Computed values

Calculations on monoclinic Ti₂CN (space group C2/m, no. 12) (+3% uniaxial deformation along [100]) with GFN1-xTB (tight binding) yield a strain energy of 8.821 meV/atom and a σ (uniaxial, tension positive) of 9.306 GPa.
Calculations on monoclinic ZnRhSr₂ (space group P2₁/m, no. 11) with DFT-r2SCAN yield an E_form of -0.34 eV per atom.
Calculations on Zr3Co2Ga3 (space group P-62m) (+6.75% shear strain between [1-100] and [0001]) with optPBE-vdW yield a N(E) within ~0.2 eV of E_F of 0.587 states/eV per atom.
Calculations on Hf2Ti2S5Se3 (space group Pm) with TM (remark: doubtful: the gap is so narrow that the bands may be crossed or inverted) yield a calculated E_gap of 0.05 eV.
Calculations on Hf2ZrNi4Sb4 (space group I-42m) with DFT-PBEsol yield a frequency of the lowest Γ-point optical mode (negative values denote imaginary frequencies) of 95.24 cm-1.
With DFT-r2SCAN, we obtain for tetragonal ordered Al₀.₅In₂.₅Zr₂ (space group P4/mmm, no. 123) a mean atomic volume of 21.9 Å^3/atom.
Calculations on orthorhombic Ni₅Pt₂Co (space group Cmmm, no. 65) with PET-OMat-S (machine-learned potential) yield a frequency of the lowest Γ-point optical mode (negative values denote imaginary frequencies) of 82.35 cm-1.
With DFT-r2SCAN, we obtain for alpha-PbO2 (space group Pbcn) (at 4 GPa) a cell parameter a of 5.053 Å, a lattice constant b of 5.841 Å, a c lattice constant of 5.421 Å, a calculated density of 9.928 g/cm3, a mean nearest-neighbour distance of 2.119 Å and a d_min(O–first shell) of 2.119 Å. Experiment gives PbO2 (Pbcn) a = 4.947, b = 5.951, c = 5.497 Å (diffraction, on the paper's own axes). Experiment gives PbO2 (α (columbite type), Pbcn) at ambient pressure a density of 9.75 g/cm³.
With DFT-PBEsol, we obtain for tetragonal In₅AuS₄Se₄ (space group P-42m, no. 111) a frequency of the lowest Γ-point optical mode (negative values denote imaginary frequencies) of -30.62 cm-1.
With DFT-PBEsol, we obtain for MnFeCo4Ga2 (space group R-3m) (R-3m order with 50% unlike pairs) a N(E) within ~0.4 eV of E_F of 0.611 states/eV per atom, a degree of spin polarisation around E_F of 22.24 %, a maximum site-projected spin moment of 2.859 Bohr magnetons and a total energy with respect to the R-3m configuration with 100% unlike-atom pairs of 45.41 meV/atom.
With DFT-PBEsol, we obtain for NpCl4 (space group I41/amd) (remark: doubtful) a N(E) within ~0.2 eV of E_F of 1.439 states/eV per atom and a degree of spin polarisation around E_F of 100 %.
With SevenNet-l3i5 (machine-learned potential), we obtain for cubic tantalum metal (space group Fd-3m, no. 227) an aggregate compressional wave velocity V_P of 4.267 km/s, an isotropic aggregate V_S of 1.899 km/s and a Θ_D (elastic) of 239.7 K. In experiments on Ta (Im-3m), the longitudinal speed of sound is 4.15 km/s (ultrasonic), the transverse speed of sound is 2036 m/s (293 K) and the Debye temperature is 230 K (approximate value).
Calculations on C2HgN2Se2 (space group C2/m) with SevenNet-0+D3(BJ) (machine-learned potential) yield a mean atomic volume of 21.4 Å^3/atom.
Calculations on orthorhombic ordered Sn₀.₂₅Ge₀.₇₅S₀.₂₅Te₀.₂₅Se₀.₅ (space group Aem2, no. 39) with DFT-PBEsol (remark: doubtful: the cell's symmetry or starting geometry may have kept it from a lower structure) yield an E_form of -0.24 eV per atom.
With rVV10, we obtain for triclinic C₂₇H₂₂N₂O (space group P-1, no. 2) (at 2 GPa) a mean atomic volume of 8.0 Å^3/atom. When C27H22N2O (P-1) at ambient pressure is measured, the volume is 9.21 Å³/atom (110 K, diffraction).
Calculations on Rb2K2Mg2SnSi (space group Amm2) with MACE-MPA-0 (machine-learned potential) yield a mean atomic volume of 39.1 Å^3/atom.
With DFT (LDA), we obtain for tetragonal AgHBr₂ (space group I4/mcm, no. 140) a frequency of the lowest Γ-point optical mode (negative values denote imaginary frequencies) of -34.36 cm-1.
With DFT-r2SCAN, we obtain for PdAu2In6 (space group C2/c) a mean atomic volume of 23.0 Å^3/atom.
Calculations on RuCu2Al3 (space group P-3m1) with SevenNet-l3i5 (machine-learned potential) yield an E_form of -0.44 eV per atom.
With DFT-r2SCAN, we obtain for cubic quadruple perovskite Mn₇CaO₁₂ (remark: not the ground state) an optical reflectivity at a wavelength of 589 nm of 13.03 %, a refractive index at a wavelength of 589 nm of 2.017, an Im(ñ) at 589 nm of 0.418, a refractive index at a wavelength of 193 nm of 1.670 and an Im(ñ) at 193 nm of 1.071.
Calculations on monoclinic Cu₁₁Rh (space group C2/m, no. 12) with DFT-r2SCAN yield an E_form of 0.00 eV per atom.
Calculations on tetragonal strontium metatantalate (space group P4/mmm, no. 123) ((001) in-plane biaxial strain of -1%) with DFT-PBEsol (remark: doubtful) yield a hole eff. mass (directional harmonic avg.) of 1.385 mₑ.
Calculations on trigonal Ga₃Ca₃Si₂SbO₁₄ (space group P321, no. 150) ((0001) in-plane biaxial strain of -1.5%) with DFT-HSE06 yield a m_e* of 0.45 mₑ.
With DFT (LDA), we obtain for trigonal Y₂CI₂ (space group P-3m1, no. 164) (remark: doubtful: it includes the strain energy of another functional's geometry) an E_form of -1.26 eV per atom.